Calculated properties

Crystal  Space group  System  Functional  Result  measured
BaCuSn3  I4mm, tetragonal  -  AM05  min. optical phonon freq. at Γ (imag. as negative) 64.09 cm^-1  -
Lu2Te3 (lutetium sesquitelluride)  P21/m, monoclinic  -  vdW-DF2  volume 37 A^3/atom  -
cubic dimagnesium silicide  -  uniaxial strain ε = +1% along [111]  PET-OMat-S (machine-learned potential)  strain-induced change in total energy 0.717 meV/atom; axial stress under uniaxial loading (tensile positive) 1.062 GPa  -
BaCuSn  P-6m2, hexagonal  -  PBEsol  θ_D from elastic constants 170.9 K  -
In2Ga3P4Sb  Cm, monoclinic  -  PET-OMAD-S (machine-learned potential)  Hill-averaged shear modulus G_H 34.74 GPa; Young's modulus E in the Hill approximation 88.53 GPa; maximum zone-centre phonon frequency ω_max of the modelled cell 354.8 cm^-1; ΔE_mix vs. Cm In5P4Sb and Cm Ga5P4Sb 9.096 meV/atom; polycrystalline Poisson's ratio ν (Hill average) 0.274; calculated Vickers hardness (empirical relation) 5.246 GPa  -
MgGa3  Pm-3m, cubic  -  vdW-DF3-opt2  volume 18 A^3/atom  -
KN3 (potassium azide)  R-3m, rhombohedral  -  r²SCAN+D4  volume 20 A^3/atom  KN3 (I4/mcm): volume = 16.62 Å³/atom (diffraction)
SrIrRhO6  P312, trigonal  -  MACE-MPA-0 (machine-learned potential)  Hill-averaged shear modulus G_H 30.35 GPa; Young's modulus E in the Hill approximation 80.84 GPa; elastic modulus C11 160.5 GPa; elastic modulus C12 83.14 GPa; elastic modulus C13 51.47 GPa; elastic modulus C33 84.28 GPa  -